Simulation summary

Li3BiO3 in #148 by HSEsol → cell volume per atom 13 Å³ per atom; vs experiment: Li3BiO3 (P-1): volume 12.51 Å³/atom (diffraction)
CdNi2O4 in #141 by DFT (r2SCAN) → cell volume per atom 11 Å³ per atom
HgNO3 in #12 by r2SCAN+rVV10 → cell volume per atom 15 Å³ per atom; vs experiment: HgNO3 (P21): volume 15.12 Å³/atom (diffraction)
Ca3MgO4 in #12, ISPIN = 1 by r2SCAN+U → cell volume per atom 13 Å³ per atom
Cu2PdCl4 in P21/c by r2SCAN+rVV10 → cell volume per atom 20 Å³ per atom
PdCl2 in #12, ISPIN = 1 by r2SCAN+rVV10 → cell volume per atom 23 Å³ per atom; vs experiment: PdCl2 (Pnnm): volume 23.33 Å³/atom (diffraction)
Mn4FeCo3 in #129 by DFT (r2SCAN) → cell volume per atom 12 Å³ per atom
Pd2CuSn in #225 by DFT (r2SCAN) → cell volume per atom 15 Å³ per atom
Cs2NaP7 in #8 by HSEsol → cell volume per atom 39 Å³ per atom
Cs2NiPdF6 in R-3m by r2SCAN+U → cell volume per atom 17 Å³ per atom
RbNaBe2As2 in P-3m1 by DFT (r2SCAN) → cell volume per atom 21 Å³ per atom
Rb2KTlF6 in Fm-3m by hybrid DFT (HSE06) → cell volume per atom 20 Å³ per atom
VMnP in #189 by DFT (r2SCAN) → cell volume per atom 12 Å³ per atom
YTi2Si2 in #139 by DFT (r2SCAN) → cell volume per atom 19 Å³ per atom
WSb2O6 in #42 by r2SCAN+D4 → cell volume per atom 14 Å³ per atom; vs experiment: WSb2O6 (P-1): volume 14.04 Å³/atom (295 K, diffraction)
K2TiSe3 in #36 by DFT (r2SCAN) → cell volume per atom 30 Å³ per atom
Y3ScO6 in #146 by DFT (r2SCAN) → cell volume per atom 14 Å³ per atom
Mn2CrTi2N5 in R3m by r2SCAN+rVV10 → cell volume per atom 10 Å³ per atom
simple hexagonal P by DFT (PBE) → cell volume per atom 15 Å³ per atom; vs experiment: P (Cmce): volume 19.03 Å³/atom (293 K, diffraction)
Cs2MoO4 in #186 by DFT (PBE) → cell volume per atom 27 Å³ per atom; vs experiment: Cs2MoO4 (Pnma): volume 23.15 Å³/atom (diffraction)
Rb2CoCl5 in #123 by r2SCAN+U+rVV10 → cell volume per atom 29 Å³ per atom
Rb3ZnP2H in #8 by DFT (r2SCAN) → cell volume per atom 33 Å³ per atom
NaCuZnTe2 in #160 by DFT (r2SCAN) → cell volume per atom 25 Å³ per atom
SrPb2(PF6)F5 in #1 by DFT-LDA → cell volume per atom 15 Å³ per atom